Within HSE06 hybrid DFT, Al7N3Sb2As2 (space group #1) is found to have an onset of strong absorption (10 per μm) of 2.216 eV, a reflectance at 589 nm of 34.44 %, a refractive index at 589 nm of 3.815, an extinction coefficient at 589 nm of 0.306, a refractive index at 193 nm of 1.867 and an extinction coefficient at 193 nm of 2.319.
ordered Na0.5Li0.5RuS3 (space group #5) was studied in GGA-PBEsol, where its onset of strong absorption (10 per μm) equals 1.036 eV, its reflectance at 589 nm equals 38.60 %, its refractive index at 589 nm equals 3.549, its extinction coefficient at 589 nm equals 1.558, its refractive index at 193 nm equals 1.725 and its extinction coefficient at 193 nm equals 1.369.
SrB2O4 (space group Cccm) was studied in r2SCAN meta-GGA, where its onset of strong absorption (10 per μm) equals 8.684 eV, its reflectance at 589 nm equals 6.420 %, its refractive index at 589 nm equals 1.679, its extinction coefficient at 589 nm equals 0.000, its refractive index at 193 nm equals 1.830 and its extinction coefficient at 193 nm equals 0.050. In the lab, SrB2O4 (Pbcn) shows a refractive index of 1.65 (powder, at 589 nm, middle principal value, grain immersion).
BPH5Br (space group Cmc21) was studied in rev-vdW-DF2, where its onset of strong absorption (10 per μm) equals 5.019 eV, its reflectance at 589 nm equals 9.336 %, its refractive index at 589 nm equals 1.880, its extinction coefficient at 589 nm equals 0.000, its refractive index at 193 nm equals 2.560 and its extinction coefficient at 193 nm equals 0.422.
Within r2SCAN meta-GGA, Cs5AuO2Te (space group #123) (uniaxially strained by -1.5% along [001]) is found to have an onset of strong absorption (10 per μm) of 2.708 eV, a reflectance at 589 nm of 12.96 %, a refractive index at 589 nm of 2.125, an extinction coefficient at 589 nm of 0.022, a refractive index at 193 nm of 1.470 and an extinction coefficient at 193 nm of 0.940.
Sr2Y2O5 (space group #123) was studied in MS2, where its onset of strong absorption (10 per μm) equals 4.442 eV, its reflectance at 589 nm equals 11.88 %, its refractive index at 589 nm equals 2.052, its extinction coefficient at 589 nm equals 0.000, its refractive index at 193 nm equals 2.077 and its extinction coefficient at 193 nm equals 1.145.
Within r²SCAN+rVV10, CO2 (space group #166) is found to have an onset of strong absorption (10 per μm) of 8.404 eV, a reflectance at 589 nm of 4.969 %, a refractive index at 589 nm of 1.574, an extinction coefficient at 589 nm of 0.000, a refractive index at 193 nm of 1.810 and an extinction coefficient at 193 nm of 0.000. Experimentally, CO2 (cubic) has a refractive index of 1.4 (at 589 nm, solid CO2).
Within HSE06 hybrid DFT, LiBi2NbO6 (space group #146) (50% unlike-species pairs, R3 ordering) is found to have an onset of strong absorption (10 per μm) of 4.025 eV, a reflectance at 589 nm of 19.58 %, a refractive index at 589 nm of 2.588, an extinction coefficient at 589 nm of 0.000, a refractive index at 193 nm of 2.474 and an extinction coefficient at 193 nm of 1.844.
Within GGA-PBEsol, Ca2AuO2I (space group #166) is found to have an onset of strong absorption (10 per μm) of 3.113 eV, a reflectance at 589 nm of 18.04 %, a refractive index at 589 nm of 2.476, an extinction coefficient at 589 nm of 0.000, a refractive index at 193 nm of 2.315 and an extinction coefficient at 193 nm of 1.431.
La3FeO6 (space group Cmc21) was studied in GW (G0W0@r²SCAN), where its onset of strong absorption (10 per μm) equals 5.437 eV, its reflectance at 589 nm equals 10.61 %, its refractive index at 589 nm equals 1.966, its extinction coefficient at 589 nm equals 0.000, its refractive index at 193 nm equals 2.310 and its extinction coefficient at 193 nm equals 0.424.
Within mTASK, ordered In0.25Al0.75As0.75P0.25 (space group #38) (under +4.5% shear between [100] and [001]) is found to have an onset of strong absorption (10 per μm) of 3.596 eV, a reflectance at 589 nm of 22.01 %, a refractive index at 589 nm of 2.767, an extinction coefficient at 589 nm of 0.000, a refractive index at 193 nm of 2.269 and an extinction coefficient at 193 nm of 2.743.
ZnGeP2 (space group Fdd2) was studied in sX-LDA, where its onset of strong absorption (10 per μm) equals 2.453 eV, its reflectance at 589 nm equals 34.88 %, its refractive index at 589 nm equals 3.884, its extinction coefficient at 589 nm equals 0.053, its refractive index at 193 nm equals 1.719 and its extinction coefficient at 193 nm equals 2.748. Experimentally, ZnGeP2 (I-42d) has a refractive index of 3.14 (at 2300 nm).
Within GGA-PBEsol, MgSe (space group #217) is found to have an onset of strong absorption (10 per μm) of 3.891 eV, a reflectance at 589 nm of 13.89 %, a refractive index at 589 nm of 2.189, an extinction coefficient at 589 nm of 0.000, a refractive index at 193 nm of 2.152 and an extinction coefficient at 193 nm of 1.802. In experiments on MgSe (rock salt, Fm-3m), the refractive index is 2.44 (at 589 nm).
Al2SeSCl2 (space group Pm) (-2.4% uniaxial strain along [010]) was studied in rev-vdW-DF2, where its onset of strong absorption (10 per μm) equals 4.278 eV, its reflectance at 589 nm equals 14.58 %, its refractive index at 589 nm equals 2.235, its extinction coefficient at 589 nm equals 0.000, its refractive index at 193 nm equals 2.002 and its extinction coefficient at 193 nm equals 1.570.
Rb2Ag2ZrSe4 (space group C222) was studied in HSE06 hybrid DFT, where its onset of strong absorption (10 per μm) equals 3.549 eV, its reflectance at 589 nm equals 15.93 %, its refractive index at 589 nm equals 2.329, its extinction coefficient at 589 nm equals 0.000, its refractive index at 193 nm equals 1.861 and its extinction coefficient at 193 nm equals 1.203.
Within r2SCAN meta-GGA, AgScS2O8 (space group #12) is found to have an onset of strong absorption (10 per μm) of 5.447 eV, a reflectance at 589 nm of 7.234 %, a refractive index at 589 nm of 1.736, an extinction coefficient at 589 nm of 0.000, a refractive index at 193 nm of 1.608 and an extinction coefficient at 193 nm of 0.235.